Calculated properties

* Nb3Ge in Cmcm: DFT-HSE06 atomic volume 17 Å³/atom [experiment: Nb3Ge (Pm-3n): volume 17.25 Å³/atom (diffraction)]
* Ba3Lu4O9 in R32: DFT-HSE06 atomic volume 16 Å³/atom [experiment: Ba3Lu4O9 (R3): volume 16.24 Å³/atom (diffraction)]